First-principles data

SnO (Fm-3m) was studied in PBEsol, where its isotropic shear modulus μ (Hill approximation) equals 24.03 GPa, its VRH Young's modulus equals 67.04 GPa, its polycrystalline Poisson's ratio ν (Hill average) equals 0.395, its longitudinal sound speed in the polycrystalline material equals 4.447 km s⁻¹, its transverse elastic wave velocity in the polycrystal equals 1.854 km s⁻¹ and its Θ$_D$ (elastic) equals 247.8 K. As measured, SnO (P4/nmm) has a Debye temperature of 245 K.
Within SevenNet-l3i5 (machine-learned potential), Hg$_2$SeTe (P3m1, no. 156) is found to have an isotropic shear modulus μ (Hill approximation) of 10.20 GPa, a VRH Young's modulus of 28.02 GPa, a stiffness matrix element C11 of 51.48 GPa, a stiffness matrix element C12 of 33.50 GPa, a stiffness matrix element C13 of 25.37 GPa and a stiffness matrix element C33 of 59.43 GPa.
antifluorite rubidium(I) oxide was studied in PBE, where its isotropic shear modulus μ (Hill approximation) equals 7.68 GPa, its VRH Young's modulus equals 20.71 GPa, its stiffness matrix element C11 equals 55.32 GPa, its stiffness matrix element C12 equals 6.46 GPa and its stiffness matrix element C44 equals 2.59 GPa.
Within MEAM (force field), wurtzite aluminium nitride is found to have an isotropic shear modulus μ (Hill approximation) of 70.18 GPa, a VRH Young's modulus of 191.6 GPa, an E − E$_{rocksalt}$ of -66.22 meV per atom, a polycrystalline Poisson's ratio ν (Hill average) of 0.365, a Vickers hardness H$_V$ from an empirical formula of 10.60 GPa and a longitudinal sound speed in the polycrystalline material of 10.06 km s⁻¹. As measured, it has a shear modulus of 131 GPa (ceramic, average over several tests, plate impact tests), a Young's modulus of 350 GPa (typical value), a Poisson's ratio of 0.25 (ceramic, hot-pressed), a Knoop hardness of 1200 kgf/mm² (ceramic, 100 g load) and a longitudinal speed of sound of 10.7 km/s (ceramic, density 3.23 g/cm3).
Within PET-OMAD-S (machine-learned potential), Li2AuAgSn2 (P-6m2) is found to have an isotropic shear modulus μ (Hill approximation) of 8.84 GPa, a VRH Young's modulus of 25.34 GPa, a stiffness matrix element C11 of 93.24 GPa, a stiffness matrix element C12 of 89.43 GPa, a stiffness matrix element C13 of 26.22 GPa and a stiffness matrix element C33 of 105.1 GPa.
HfTa$_2$O$_6$ (P$\bar{3}$m1, no. 164) was studied in MACE-MPA-0 (machine-learned potential) (remark: doubtful: it relaxed to a cell whose proportions differ from the given one's by over 8%), where its isotropic shear modulus μ (Hill approximation) equals 75.14 GPa, its VRH Young's modulus equals 207.7 GPa, its stiffness matrix element C11 equals 388.1 GPa, its stiffness matrix element C12 equals 218.7 GPa, its stiffness matrix element C13 equals 270.6 GPa and its stiffness matrix element C33 equals 342.1 GPa.
Within PBE+D3(BJ), h-BN-type magnesium monoxide is found to have an isotropic shear modulus μ (Hill approximation) of 62.01 GPa, a VRH Young's modulus of 160.7 GPa and an E − E$_{rocksalt}$ of 81.69 meV per atom. In the lab, MgO (NaCl type, Fm-3m) shows a Young's modulus of 310 GPa (polycrystal). In the lab, MgO (periclase, Fm-3m) shows a shear modulus of 130.3 GPa (298 K, isotropic average).
Within PBE+D3(BJ), β-MgCl2 (P-3m1) is found to have an isotropic shear modulus μ (Hill approximation) of 12.71 GPa, a VRH Young's modulus of 31.94 GPa, a stiffness matrix element C11 of 72.99 GPa, a stiffness matrix element C12 of 18.66 GPa and a stiffness matrix element C13 of 6.89 GPa.
In$_2$GaN$_3$ (I4/mmm, no. 139) (fixed Sc$_2$GaN$_3$ cell) was studied in PET-OMat-S (machine-learned potential), where its isotropic shear modulus μ (Hill approximation) equals 121.9 GPa, its VRH Young's modulus equals 314.8 GPa, its stiffness matrix element C11 equals 413.0 GPa, its stiffness matrix element C12 equals 153.2 GPa, its stiffness matrix element C13 equals 179.6 GPa and its stiffness matrix element C33 equals 409.6 GPa.
Within r2SCAN, S (P3221) (remark: doubtful: it relaxed to a cell whose proportions differ from the given one's by over 8%) is found to have an isotropic shear modulus μ (Hill approximation) of 6.48 GPa, a VRH Young's modulus of 16.49 GPa, a stiffness matrix element C11 of 8.14 GPa, a stiffness matrix element C12 of 3.21 GPa and a stiffness matrix element C13 of 5.58 GPa. As measured, S (Fddd) has a Young's modulus of 19.4 GPa. As measured, S (amorphous, glassy) has a shear modulus of 2.1 GPa (273 K).
Within PET-OMat-S (machine-learned potential), CoNi$_2$Cu$_2$ (R$\bar{3}$m, no. 166) is found to have an isotropic shear modulus μ (Hill approximation) of 74.23 GPa, a VRH Young's modulus of 194.9 GPa, a stiffness matrix element C11 of 305.2 GPa, a stiffness matrix element C12 of 121.9 GPa, a stiffness matrix element C13 of 98.01 GPa and a stiffness matrix element C33 of 314.8 GPa.
Within SevenNet-l3i5 (machine-learned potential), α-germanium is found to have an isotropic shear modulus μ (Hill approximation) of 26.85 GPa, a VRH Young's modulus of 70.10 GPa, a stiffness matrix element C11 of 92.50 GPa, a stiffness matrix element C12 of 43.93 GPa, a stiffness matrix element C44 of 28.71 GPa and a polycrystalline Poisson's ratio ν (Hill average) of 0.306. Measurements on it find a shear modulus of 54.5 GPa (isotropic aggregate from single-crystal elastic data), a Young's modulus of 129 GPa, a C11 of 129 GPa (single crystal, 300 K), a C12 of 48.2 GPa (single crystal), a C44 of 67.1 GPa (diamond structure) and a Poisson's ratio of 0.27 (diamond, 300 K).
Within PBE, zinc-blende SiGe is found to have an isotropic shear modulus μ (Hill approximation) of 55.30 GPa, a VRH Young's modulus of 133.0 GPa, a stiffness matrix element C11 of 130.3 GPa, a stiffness matrix element C12 of 46.78 GPa and a stiffness matrix element C44 of 66.71 GPa.
Within PET-MAD-S 1.6 (machine-learned potential), K2Sn2PSb (P3m1) is found to have an isotropic shear modulus μ (Hill approximation) of 17.36 GPa, a VRH Young's modulus of 43.04 GPa, a stiffness matrix element C11 of 52.93 GPa, a stiffness matrix element C12 of 17.47 GPa, a stiffness matrix element C13 of 16.66 GPa and a stiffness matrix element C33 of 42.22 GPa.
Within PET-OMat-S (machine-learned potential), Mo3TlN (Pm-3m, cubic) is found to have an isotropic shear modulus μ (Hill approximation) of 103.7 GPa, a VRH Young's modulus of 269.2 GPa, a stiffness matrix element C11 of 404.2 GPa, a stiffness matrix element C12 of 130.9 GPa, a stiffness matrix element C44 of 86.11 GPa and a polycrystalline Poisson's ratio ν (Hill average) of 0.298.
Within PBEsol, ZrO2 (P42/nmc) (remark: doubtful) is found to have an isotropic shear modulus μ (Hill approximation) of 74.42 GPa, a VRH Young's modulus of 197.4 GPa, a stiffness matrix element C11 of 370.9 GPa, a stiffness matrix element C33 of 307.3 GPa, a polycrystalline Poisson's ratio ν (Hill average) of 0.326 and a longitudinal sound speed in the polycrystalline material of 6.849 km s⁻¹. In the lab, it shows a Young's modulus of 200 GPa (tetragonal (Y-TZP), ceramic, yttria-stabilised) and a Poisson's ratio of 0.31 (298 K, partially stabilised with 3 mol% Y2O3). In the lab, ZrO2 (baddeleyite, P21/c) shows a shear modulus of 97 GPa. In the lab, ZrO2 (phase not stated) shows a longitudinal speed of sound of 7020 m/s (ceramic, sample density 5.70 g/cm3).
TaNb$_5$As$_2$P$_4$ (Imm2, no. 44) was studied in SevenNet-l3i5 (machine-learned potential), where its isotropic shear modulus μ (Hill approximation) equals 91.79 GPa, its VRH Young's modulus equals 235.6 GPa, its polycrystalline Poisson's ratio ν (Hill average) equals 0.283, its longitudinal sound speed in the polycrystalline material equals 6.326 km s⁻¹, its transverse elastic wave velocity in the polycrystal equals 3.479 km s⁻¹ and its Θ$_D$ (elastic) equals 451.0 K.
Ga3P2As (Imm2) was studied in PET-OMat-S (machine-learned potential), where its isotropic shear modulus μ (Hill approximation) equals 45.49 GPa and its VRH Young's modulus equals 112.1 GPa.
BTaO4 (I41/amd) was studied in PBEsol, where its isotropic shear modulus μ (Hill approximation) equals 164.9 GPa, its VRH Young's modulus equals 416.2 GPa, its stiffness matrix element C11 equals 585.4 GPa, its stiffness matrix element C12 equals 42.41 GPa and its stiffness matrix element C13 equals 188.1 GPa.
Within MACE-MPA-0 (machine-learned potential), CoCuAl (P3m1, no. 156) is found to have an isotropic shear modulus μ (Hill approximation) of 55.93 GPa, a VRH Young's modulus of 147.7 GPa, a stiffness matrix element C11 of 213.8 GPa, a stiffness matrix element C12 of 94.43 GPa, a stiffness matrix element C13 of 90.02 GPa and a stiffness matrix element C33 of 259.8 GPa.
Within r²SCAN+D3(BJ), InGa$_2$Al$_3$N$_6$ (P31m, no. 157) is found to have an isotropic shear modulus μ (Hill approximation) of 108.2 GPa, a VRH Young's modulus of 274.4 GPa, a stiffness matrix element C11 of 353.1 GPa, a stiffness matrix element C12 of 134.8 GPa and a stiffness matrix element C13 of 104.1 GPa.
LaBiAl$_2$O$_6$ (Fm$\bar{3}$m, no. 225) was studied in PBEsol, where its isotropic shear modulus μ (Hill approximation) equals 131.7 GPa, its VRH Young's modulus equals 325.8 GPa, its stiffness matrix element C11 equals 349.9 GPa, its stiffness matrix element C12 equals 134.7 GPa and its stiffness matrix element C44 equals 150.7 GPa.
Zn3SSeTe (P3m1, trigonal) was studied in Stillinger-Weber (force field), where its isotropic shear modulus μ (Hill approximation) equals 35.55 GPa, its VRH Young's modulus equals 94.63 GPa, its stiffness matrix element C11 equals 163.3 GPa, its stiffness matrix element C12 equals 80.69 GPa, its stiffness matrix element C13 equals 59.99 GPa and its stiffness matrix element C33 equals 125.7 GPa.
Within SevenNet-0 (machine-learned potential), CoNiCu (P3m1, no. 156) is found to have an isotropic shear modulus μ (Hill approximation) of 49.71 GPa, a VRH Young's modulus of 135.8 GPa, a stiffness matrix element C11 of 268.8 GPa, a stiffness matrix element C12 of 146.5 GPa, a stiffness matrix element C13 of 106.8 GPa and a stiffness matrix element C33 of 271.0 GPa.
GaAlNP (P3m1, no. 156) was studied in PET-OMAD-S (machine-learned potential), where its isotropic shear modulus μ (Hill approximation) equals 48.61 GPa, its VRH Young's modulus equals 127.0 GPa, its stiffness matrix element C11 equals 159.7 GPa, its stiffness matrix element C12 equals 75.16 GPa, its stiffness matrix element C13 equals 70.21 GPa and its stiffness matrix element C33 equals 252.5 GPa.
Within MACE-MPA-0 (machine-learned potential), Mg2Cu3O5 (Imm2) is found to have an isotropic shear modulus μ (Hill approximation) of 33.23 GPa, a VRH Young's modulus of 90.97 GPa, a polycrystalline Poisson's ratio ν (Hill average) of 0.369, a longitudinal sound speed in the polycrystalline material of 5.706 km s⁻¹, a transverse elastic wave velocity in the polycrystal of 2.603 km s⁻¹ and a Θ$_D$ (elastic) of 395.1 K.
cubic SrTiO3 (Pm-3m) (at 4.5 GPa) was studied in rigid-ion Morse (force field), where its isotropic shear modulus μ (Hill approximation) equals 104.5 GPa, its VRH Young's modulus equals 265.0 GPa, its stiffness matrix element C11 equals 288.8 GPa, its stiffness matrix element C12 equals 140.8 GPa, its stiffness matrix element C44 equals 131.7 GPa and its polycrystalline Poisson's ratio ν (Hill average) equals 0.268. In experiments on SrTiO3 (Pm-3m) at ambient pressure, the shear modulus is 116.8 GPa, the Young's modulus is 285 GPa, the C12 is 102.5 GPa (single crystal, 293 K, ultrasonic) and the Poisson's ratio is 0.232 (bulk). In experiments on SrTiO3 (cubic, Pm-3m) at ambient pressure, the C11 is 318.1 GPa (single crystal) and the C44 is 123 GPa (single crystal).
Within MACE-MPA-0 (machine-learned potential), MoCoNi (I4mm) is found to have an isotropic shear modulus μ (Hill approximation) of 68.18 GPa, a VRH Young's modulus of 182.1 GPa, a stiffness matrix element C11 of 314.4 GPa, a stiffness matrix element C12 of 101.2 GPa, a stiffness matrix element C13 of 153.9 GPa and a stiffness matrix element C33 of 218.3 GPa.
PbSiC$_2$ (P3m1, no. 156) was studied in PBEsol, where its isotropic shear modulus μ (Hill approximation) equals 93.00 GPa, its VRH Young's modulus equals 229.8 GPa, its stiffness matrix element C11 equals 276.9 GPa, its stiffness matrix element C12 equals 80.99 GPa and its stiffness matrix element C13 equals 60.75 GPa.
Within PET-OMat-S (machine-learned potential), Sn$_5$Ge$_5$Si$_6$ (Cm, no. 8) is found to have an isotropic shear modulus μ (Hill approximation) of 34.08 GPa and a VRH Young's modulus of 84.42 GPa.
CoAg (P63/mmc) was studied in PET-OMat-S (machine-learned potential), where its isotropic shear modulus μ (Hill approximation) equals 43.50 GPa, its VRH Young's modulus equals 117.2 GPa, its stiffness matrix element C11 equals 208.2 GPa, its stiffness matrix element C12 equals 122.3 GPa, its stiffness matrix element C13 equals 72.18 GPa and its stiffness matrix element C33 equals 201.5 GPa.
Within MACE-MPA-0 (machine-learned potential), MgHgZn2S4 (P3m1) is found to have an isotropic shear modulus μ (Hill approximation) of 21.41 GPa, a VRH Young's modulus of 57.24 GPa, a stiffness matrix element C11 of 87.61 GPa, a stiffness matrix element C12 of 44.88 GPa, a stiffness matrix element C13 of 37.84 GPa and a stiffness matrix element C33 of 109.7 GPa.